Computed values

| Compound | Symmetry | Method | Result | expt. |
|---|---|---|---|---|
| rutile hafnium oxide | P4_2/mnm | HSE06 | shear modulus (Hill average) 109.8 GPa; Young's modulus (Hill average) 283.5 GPa; elastic constant C11 284.0 GPa; elastic constant C12 196.7 GPa; elastic constant C13 153.0 GPa; elastic constant C44 110.3 GPa | HfO2 (P21/c): shear modulus = 109.2 GPa (powder, sonic resonance at room temperature); HfO2 (monoclinic, P21/c): Young's modulus = 240 GPa (298 K) |
| MoY3O6 | R-3 | Hartree-Fock | shear modulus (Hill average) 75.25 GPa; Young's modulus (Hill average) 195.6 GPa; elastic constant C11 281.2 GPa; elastic constant C12 99.55 GPa; elastic constant C13 122.5 GPa | - |